Computed values

When Ba₂SnPbO₆ (P4/mmm, No. 123) is calculated with PBEsol, the average volume per atom is 15 Å^3/atom.
We ran SevenNet-0 (machine-learned potential) on Sn₂SbTaO₆ (Pmm2, No. 25) and found that its average volume per atom is 16 Å^3/atom.
When LaIr₃ (R3̄m, No. 166) is calculated with PBEsol, the average volume per atom is 18 Å^3/atom.
When Ba2ZrTiO6 (Pmm2) (at 6 GPa) is calculated with PBE, the average volume per atom is 14 Å^3/atom.
Measurements on ZnGeN2 (Pna21) find a volume of 11.40 Å³/atom (diffraction). When β-NaFeO2-type ZnGeN₂ is calculated with PBEsol, the average volume per atom is 11 Å^3/atom.
When In₂Al₂P₃As (Amm2, No. 38) is calculated with GFN1-xTB (tight binding), the average volume per atom is 24 Å^3/atom.
When Ti2CN (Pmm2) is calculated with PBE, the average volume per atom is 10 Å^3/atom.
When Ti2Ni2GeSi3 (Pm) (+2% uniaxial strain along [100]) is calculated with MACE-MPA-0 (machine-learned potential), the average volume per atom is 14 Å^3/atom.
We ran PBE on ordered Sc₀.₅Al₀.₅N (P3̄m1, No. 164) and found that its average volume per atom is 10 Å^3/atom.
Experimentally, unstrained MoB2 (P6/mmm) has a volume of 8.27 Å³/atom (diffraction). When MoB₂ (P6₃/mmc, No. 194) (biaxial ε_∥ = +1.5%, (112̄0) plane) is calculated with PET-OMat-S (machine-learned potential), the average volume per atom is 10 Å^3/atom.
When InGaAl₃N₅ (R3m, No. 160) (biaxial ε_∥ = -1%, (0001) plane) is calculated with PBE, the average volume per atom is 12 Å^3/atom.
We ran PET-OMat-S (machine-learned potential) on Ga₃AlP₂Sb₂ (Fmm2, No. 42) and found that its average volume per atom is 25 Å^3/atom.